Computed values

According to AM05, Al4Co5Pb [P4/mmm, no. 123] has a formation energy per atom of -0.33 eV per atom.

At the PBEsol level, MgPd2Zr [P4/mmm, no. 123] shows a formation energy per atom of -0.66 eV per atom.

At the SOGGA11 level, IrSSn [P21/c, no. 14] (remark: doubtful: it includes the strain energy of another functional's geometry) shows a formation energy per atom of -0.50 eV per atom.

At the HSE06 level, Ca3Ga2Mg3 [P-62m, no. 189] (remark: doubtful: it includes the strain energy of another functional's geometry) shows a formation energy per atom of -0.20 eV per atom.

At the SevenNet-l3i5 (machine-learned potential) level, AuCs2I [Fm-3m, no. 225] shows a formation energy per atom of -0.94 eV per atom.

According to AM05, Ca2RuNiGe2 [P-4m2] has a formation energy per atom of -0.52 eV per atom.

At the r2SCAN level, BrCdNSr [R-3m, no. 166] shows a formation energy per atom of -0.89 eV per atom.

At the r2SCAN level, I6VZr [P-31m, no. 162] (remark: not the ground state; doubtful: it includes the strain energy of another functional's geometry) shows a formation energy per atom of -1.19 eV per atom.

At the vdW-DF-cx level, Ag2NbTa3W2 [Pmm2, no. 25] (remark: doubtful: it includes the strain energy of another functional's geometry) shows a formation energy per atom of 0.19 eV per atom.

At the LDA level, GeMo6Si2 [P-62m, no. 189] shows a formation energy per atom of -0.20 eV per atom.

At the MACE-MPA-0 (machine-learned potential) level, CY2 electride shows a formation energy per atom of -0.34 eV per atom.

At the r2SCAN level, Cu2InRh3 [P4/mmm, no. 123] shows a formation energy per atom of -0.08 eV per atom.

At the MACE-MPA-0 (machine-learned potential) level, AlRh4Ti5 [P4/mmm, no. 123] shows a formation energy per atom of -0.66 eV per atom.

At the PBEsol level, Pd2Ta5 [I4/mmm, no. 139] shows a formation energy per atom of -0.23 eV per atom.

At the r2SCAN+D3(BJ) level, Cd3Mg5S6Se2 [P3m1, no. 156] (remark: doubtful: it includes the strain energy of another functional's geometry) shows a formation energy per atom of -1.33 eV per atom.

At the PBEsol level, Al3PSb2 [Pmm2] shows a formation energy per atom of -0.22 eV per atom.

At the PET-OMat-S (machine-learned potential) level, Ba4S3Sr2Te3 [Cm, no. 8] shows a formation energy per atom of -1.88 eV per atom.

At the vdW-DF3-opt1 level, HgMgP4Pb2 [I-4, no. 82] shows a formation energy per atom of 0.07 eV per atom.

According to PET-OMat-S (machine-learned potential), Ni3Pb [Pm-3m, no. 221] has a formation energy per atom of 0.15 eV per atom.

At the LAK level, BaPdTe [F-43m] shows a formation energy per atom of -1.13 eV per atom.

According to MACE-MPA-0 (machine-learned potential), Ag2CuRu [P4mm, no. 99] has a formation energy per atom of 0.30 eV per atom.

At the r2SCAN level, Al3GaPSb3 [Pm, no. 6] shows a formation energy per atom of -0.31 eV per atom.

According to PET-MAD-S 1.6 (machine-learned potential), HfInPt2 [P4/mmm, no. 123] (remark: doubtful: it relaxed to a cell whose proportions differ from the given one's by over 8%) has a formation energy per atom of -0.89 eV per atom.

According to TPSS, FeCo2Ga [Fm-3m] has a formation energy per atom of -0.29 eV per atom. Experiment gives it a formation enthalpy of -103 kJ/mol (give or take 0.027, at 298 K, by direct synthesis calorimetry).